Calculated properties

Crystal & Symmetry & System & measured & Functional & Result \\
\hline
half-Heusler NiTiSb & - & - & - & LDA & density of states within about 0.2 eV of the Fermi energy 1.193 states/eV per atom; ⟨v$_{F}$⟩ 2.356 10⁵ m/s \\
In2ScN3 & P-3m1 & - & - & LDA & hole conductivity effective mass (directional harmonic mean) 0.404 m_0 \\
3C-SiC & - & uniaxial [001] strain of -1% & unstrained SiC (3C, F-43m): hole mass 0.45 m_e & PBE & hole conductivity effective mass (directional harmonic mean) 0.496 m_0; energy relative to the unstrained structure 1.050 meV/atom; uniaxial stress (+ tensile, − compressive) -3.182 GPa \\
WC-type TaN & - & - & volume 10.78 Å³/atom (diffraction) & LDA & cell volume per atom 10 Å3/atom \\
rutile GeO2 & P42/mnm & -1.5% biaxial strain in the (001) plane & unstrained GeO2 (rutile, P42/mnm): band gap 4.68 eV (10 K, optical absorption) & HSE06@PBE & calculated smallest valence-to-conduction band gap at the same k-point 3.582 eV \\
NbZrC$_{2}$ & P-3m1, no. 164 & - & - & r2SCAN & cell volume per atom 13 Å3/atom \\
NiRhRu$_{2}$ & P3m1, no. 156 & - & - & PBE & density of states within about 0.2 eV of the Fermi energy 1.172 states/eV per atom; ⟨v$_{F}$⟩ 3.440 10⁵ m/s \\
hcp Cd & - & under an applied pressure of 1 GPa & - & LDA & density of states within about 0.2 eV of the Fermi energy 0.261 states/eV per atom \\